rhombohedral CdZn₄S₃Te₂ (R3m, no. 160), pressure: 1 GPa | hybrid DFT (HSE06) | calculated electronic band gap: 1.3 eV
orthorhombic NiAgSn₈ (C222, no. 21) | vdW-DF-cx | calculated electronic band gap: 0.0 eV
RbNaMgSe2 (I-4m2) | hybrid DFT (HSE06) | calculated electronic band gap: 2.9 eV
Sr4Mn4Sn3Ge (I4mm) | PBEsol+DMFT (remark: not the ground state) | calculated electronic band gap: 0.0 eV
W2TiCr3 (Amm2) | hybrid DFT (HSE06) | calculated electronic band gap: 0.0 eV
tetragonal InGa₂Al₃P₆ (P4̄m2, no. 115), pressure: 1.5 GPa | sX-LDA | calculated electronic band gap: 1.8 eV
tetragonal SrNiSiN (P4/nmm, no. 129) | hybrid DFT (HSE06) | calculated electronic band gap: 0.0 eV
AlB2-type NbB₂, +0.8% (101̄0) biaxial strain | DFT (r2SCAN) | calculated electronic band gap: 0.0 eV [expt.: unstrained NbB2 (P6/mmm): band gap 0 eV (a metal, no gap)]
orthorhombic In₃AsSb₂ (Pmm2, no. 25) | AM05 | calculated electronic band gap: 0.0 eV
monoclinic Ga₃BAsBi₃ (Cm, no. 8) | LAK | calculated electronic band gap: 0.0 eV
In3GaP3As (Cm), -1.2% biaxial strain in the (001) plane | r2SCAN+D4 | calculated electronic band gap: 0.8 eV
ZrHfRu2 (P4/mmm) | hybrid DFT (HSE06) | calculated electronic band gap: 0.0 eV